formula  symmetry  system  method  bulk modulus [GPa]  experimental value
PrFeCo$_{3}$Si$_{4}$  I4/mmm, no. 139  -  r2SCAN  168  -
trigonal potassium fluorogermanate  -  -  r2SCAN  34  -
Ti$_{3}$Sn  Cmcm, no. 63  spin-unpolarized  PBE  114  -
DyYFe2O6  Pmc21  -  r2SCAN+U  195  -
TlBaBiSnTe$_{5}$  Cmc2$_{1}$, no. 36  -  r2SCAN+rVV10  26  -
BaHgPb  P$\bar{3}$m1, no. 164  -  r2SCAN  31  -
ScIn7  Fm-3m  -  r2SCAN  52  -
CaPb(BO$_{3}$)$_{2}$  R$\bar{3}$, no. 148  -  r2SCAN  115  -
ReO3-type aluminum trifluoride  -  -  r2SCAN  136  AlF3 (R-3c): bulk modulus = 53.06 GPa (powder, 295 K, diamond-anvil X-ray diffraction)
EuRu$_{2}$P$_{2}$  I4/mmm, no. 139  -  r2SCAN  90  -
rubidium tetrafluoroaluminate (RbAlF$_{4}$)  Cmcm, no. 63  -  r2SCAN+rVV10  41  -
Y$_{2}$RuIrGa$_{2}$  Pmc2$_{1}$, no. 26  -  PBE  117  -
TiB  Pnma  -  r2SCAN  216  -
ScAlC  P4/nmm, no. 129  -  r2SCAN  123  -
lithium carbodiimide (Li$_{2}$CN$_{2}$)  Pnnm, no. 58  -  r2SCAN+rVV10  55  -
K2CdSn  P63/mmc  -  r2SCAN  15  -
GaBN$_{2}$  I$\bar{4}$2d, no. 122  -  PBE  253  -
CsAgC$_{4}$Cl$_{2}$  Pm, no. 6  -  r2SCAN+rVV10  58  -
Pt$_{3}$Zn$_{2}$S$_{2}$  R$\bar{3}$m, no. 166  -  r2SCAN  108  -
ZrMnIr$_{2}$  Pmmm, no. 47  -  r2SCAN  206  -
D019 Mn$_{3}$Ga  -  -  r2SCAN  86  -
PrNi$_{3}$Ge$_{2}$  P6/mmm, no. 191  -  PBE  124  -
LiFe2F6  P42/mnm  -  r2SCAN  89  -
Y3Cu4Si4  Immm  -  r2SCAN  114  -
A15 triniobium aluminide  -  -  r2SCAN  168  bulk modulus = 177 GPa (powder)
GdAu$_{2}$  Cmcm, no. 63  -  r2SCAN  102  -
HfCuGe$_{2}$  P4/nmm, no. 129  -  r2SCAN  131  -
YNiPdSn  F-43m  -  r2SCAN  117  -
lead cyanamide (PbCN$_{2}$)  Pnma, no. 62  -  r2SCAN+rVV10  41  -
NBT (NaBiTi$_{2}$O$_{6}$)  Fm$\bar{3}$m, no. 225  -  r2SCAN  198  -
Mg$_{5}$Be$_{3}$B$_{12}$  P2/m, no. 10  -  PBE  145  -
GdNb$_{3}$WC$_{5}$  R3m, no. 160  -  r2SCAN  275  -